compound	space group	theory	volume [Å³/atom]	experiment
MgZnSeTe	R3m	PBEsol+D3	27.0	-
Ca3PClI2	P4/mmm	WC	30.4	-
Rh5Ge3	Pbam	PBEsol	13.9	-
La2PtN2	I4/mmm	PBEsol	17.3	-
copper zinc silicon sulfide	Fmm2	r2SCAN	17.9	Cu2ZnSiS4 (Pmn21): volume = 18.26 Å³/atom (296 K, diffraction)
Ti3Pt4Si4	Immm	HISS	14.9	-
Ir4As4Te3Se	R3	MACE-MPA-0 (machine-learned potential)	19.9	-
KYTe4	P4/nbm	HSE06	34.4	-
NbFeP	Pnma	MACE-MPA-0 (machine-learned potential)	12.8	-
Cs3RbLi2Sb2	Pm	r2SCAN	43.0	-
full-Heusler TiRu2Si	-	SevenNet-l3i5 (machine-learned potential)	13.5	-
Pd8SnAs2	P-1	PBEsol	15.5	-
Cd4SeS3	P-43m	r2SCAN	26.3	-
AuNbS3	P2_1/m	HSE06+D3	21.3	-
La2Ag2O5	C2/m	r2SCAN	15.2	-
AsSeBr	P2_1/m	rVV10	27.3	-
Ti5Ru4Ga	P4/mmm	PET-OMat-S (machine-learned potential)	14.8	-
alpha-LiBi	-	vdW-DF-C09	23.7	-
magnesium sulphide	Cmc2_1	r2SCAN	22.6	MgS (Fm-3m): volume = 17.61 Å³/atom (diffraction)
TlKS	Pnma	SevenNet-l3i5 (machine-learned potential)	32.4	-
Cd2HgS3	Cmc2_1	PET-OMAD-S (machine-learned potential)	24.9	-
MgCdZn2TeSe3	Pm	r2SCAN	26.6	-
cubic YSn3	-	PBEsol	25.0	-
Fe2CoSi	I4/mmm	PBEsol	10.5	-